{"formula": "hcp lanthanum metal", "xc": "DFT (PBEsol)", "density [g/cm³]": 6.669, "average nearest-neighbor distance [Å]": 3.653, "lattice parameter a [Å]": 3.661, "lattice constant c [Å]": 5.959, "La-site bond length averaged over the 12 nearest neighbours [Å]": 3.657, "measured": "La (phase not stated): density = 6.15 g/cm³ (293 K, one allotrope, not named)"}
{"formula": "Li2TaAsO6", "sg": "No. 148", "xc": "MACE-MPA-0 (machine-learned potential)", "remark": "without LO-TO splitting", "ω_max(Γ) [cm⁻¹]": 827}
{"formula": "InGaPAs", "sg": "I212121", "xc": "SevenNet-0 (machine-learned potential)", "modulus of rigidity (Hill average) [GPa]": 25.19, "polycrystalline Young's modulus (Hill) [GPa]": 66.14, "Poisson's ratio from the Hill-averaged bulk and shear moduli": 0.313, "Vickers hardness (empirical model) [GPa]": 3.803, "speed of sound (longitudinal, polycrystalline) [km s⁻¹]": 4.360, "transverse acoustic velocity vT in polycrystalline form [km s⁻¹]": 2.275}
{"formula": "LiCuO", "sg": "No. 139", "xc": "MACE-MPA-0+D3(BJ) (machine-learned potential)", "remark": "without LO-TO splitting", "ω_max(Γ) [cm⁻¹]": 619}
{"formula": "Ni5Al3", "sg": "Cmmm", "xc": "DFT (PBE)", "E_f [eV/atom]": -0.58}
{"formula": "Sc6InN7", "sg": "No. 71", "case": "pressurized to 12 GPa", "xc": "DFT-LDA", "lattice parameter a [Å]": 3.112, "b lattice parameter [Å]": 4.390, "lattice constant c [Å]": 21.70, "density [g/cm³]": 5.406, "average nearest-neighbor distance [Å]": 2.171, "shortest center-to-vertex distance in the N coordination polyhedron [Å]": 2.144}
{"formula": "CuAg2TeS3I", "sg": "No. 8", "xc": "DFT (PBE)", "remark": "without LO-TO splitting", "ω_max(Γ) [cm⁻¹]": 314}
{"formula": "ZrTi3Si2Ge2", "sg": "No. 25", "xc": "WC", "D(E) averaged from about 0.2 eV below to about 0.2 eV above EF [states/eV per atom]": 0.510}
{"formula": "ZrTiN2", "sg": "No. 166", "case": "biaxially strained by +2% in the (0001) plane, cell otherwise fixed", "xc": "DFT (PBE)", "D(E) averaged from about 0.2 eV below to about 0.2 eV above EF [states/eV per atom]": 0.402}
{"formula": "Al2NP", "sg": "No. 156", "xc": "DFT (r2SCAN)", "frequency of the lowest Γ-point optical mode (negative values denote imaginary frequencies) [cm⁻¹]": 158.4}
{"formula": "germanium monoselenide (GeSe)", "case": "two-dimensional (2D) nanosheet", "xc": "DFT (r2SCAN)", "remark": "doubtful: it relaxed to a cell whose proportions differ from the given one's by over 8%; without LO-TO splitting", "ω_max(Γ) [cm⁻¹]": 246}
{"formula": "CdSnO3", "sg": "C2/m", "case": "-1% biaxial strain in the (001) plane", "xc": "DFT (r2SCAN)", "remark": "doubtful", "directionally averaged hole effective mass (harmonic mean) [m0]": 2.778}
{"formula": "HfZr2SiO8", "sg": "No. 21", "xc": "DFT (PBE)", "effective mass of electrons [m0]": 0.88}
{"formula": "PtCoO2", "sg": "No. 166", "case": "biaxially strained by -0.75% in the (11-20) plane", "xc": "PET-OMAD-S (machine-learned potential)", "V/N [Å3/atom]": 10.0}
{"formula": "SnSi3Ge4", "sg": "No. 8", "case": "ordered, space group Cm, 42% unlike pairs", "xc": "GFN1-xTB (tight binding)", "energy difference ΔE with respect to the Cm arrangement having 33% dissimilar-atom pairs [meV per atom]": -6.715}
{"formula": "InAlAsSb", "sg": "No. 160", "case": "at the lattice parameters of GaAlAsSb", "xc": "SevenNet-l3i5 (machine-learned potential)", "frequency of the lowest Γ-point optical mode (negative values denote imaginary frequencies) [cm⁻¹]": 32.52}
{"formula": "Hf4AuAgAl6", "sg": "No. 12", "case": "biaxially strained by +2% in the (001) plane", "xc": "DFT (PBEsol)", "remark": "doubtful", "energy difference ΔE with respect to the unstrained lattice [meV per atom]": 11.42}
{"formula": "HgAlW2O8", "sg": "No. 15", "xc": "PET-MAD-S 1.6 (machine-learned potential)", "compression modulus [GPa]": 82}
{"formula": "Ag3Sb", "sg": "No. 59", "case": "biaxially strained by +2% in the (010) plane", "xc": "DFT (PBE)", "longest Sb bond length in the first coordination shell [Å]": 3.180, "relative change in the (010) interplanar spacing [%]": -2.039}
{"formula": "CdSnSbBi", "sg": "No. 160", "case": "biaxially strained by +1.5% in the (0001) plane", "xc": "PET-OMat-S (machine-learned potential)", "V/N [Å3/atom]": 38.9}
{"formula": "Ge3Si3N8", "sg": "No. 6", "case": "-2.25% uniaxial deformation along [010], cell otherwise fixed", "xc": "DFT-LDA", "remark": "doubtful", "directionally averaged hole effective mass (harmonic mean) [m0]": 5.385}
{"formula": "NbWCN", "sg": "No. 51", "xc": "DFT (r2SCAN)", "lattice parameter a [Å]": 5.548, "b lattice parameter [Å]": 2.961, "lattice constant c [Å]": 5.126, "density [g/cm³]": 11.94, "average nearest-neighbor distance [Å]": 2.163, "shortest center-to-vertex distance in the W coordination polyhedron [Å]": 2.150}
{"formula": "PbBrI", "sg": "F-43m", "case": "at 4 GPa", "xc": "DFT (PBEsol)", "lattice parameter a [Å]": 7.306, "density [g/cm³]": 7.053, "average nearest-neighbor distance [Å]": 3.163, "Pb-site bond length averaged over the 8 nearest neighbours [Å]": 3.163}
{"formula": "ScGeSbSe4", "sg": "No. 67", "xc": "DFT (PBE)", "V/N [Å3/atom]": 25.3}
{"formula": "Ga2AlAs2P", "sg": "No. 119", "xc": "DFT (PBE)", "transverse acoustic velocity vT in polycrystalline form [km s⁻¹]": 3.202, "Debye characteristic temperature from elastic data [K]": 373.2}
{"formula": "In5Ga3Se6S2", "sg": "No. 156", "xc": "PBE+D3(BJ)", "effective mass of electrons [m0]": 0.10}
{"formula": "Cr3FeAs4", "sg": "No. 10", "xc": "revPBE", "remark": "doubtful: it includes the strain energy of another functional's geometry", "E_f [eV/atom]": -0.12}
{"formula": "Al2PBr", "sg": "No. 166", "case": "pressurized to 2 GPa", "xc": "DFT-LDA", "D(E) averaged from about 0.2 eV below to about 0.2 eV above EF [states/eV per atom]": 0.432}
{"formula": "gallium monosulfide (GaS)", "case": "two-dimensional (2D) nanosheet, in-plane uniaxial ε = +1%, ⊥ shortest lattice translation", "xc": "RPBE", "E_vac − E_CBM [eV]": 3.75}
{"formula": "low cristobalite (silicon dioxide)", "case": "+2.4% uniaxial deformation along [100], cell otherwise fixed", "xc": "non-SCC DFTB (tight binding)", "energy difference ΔE with respect to the unstrained lattice [meV per atom]": 1.761, "axial stress under uniaxial loading (tensile positive) [GPa]": 1.753}
{"formula": "6H-carborundum", "sg": "No. 186", "case": "initial space group P63mc", "xc": "Vashishta (force field)", "V/N [Å3/atom]": 10.3, "measured": "volume = 10.36 Å³/atom (6-layer polytype, diffraction)"}
{"formula": "Y2TaNbO8", "sg": "No. 5", "case": "biaxially strained by +2.4% in the (010) plane, cell otherwise fixed", "xc": "DFT (PBEsol)", "average in-plane stress (tensile positive) [GPa]": 8.988}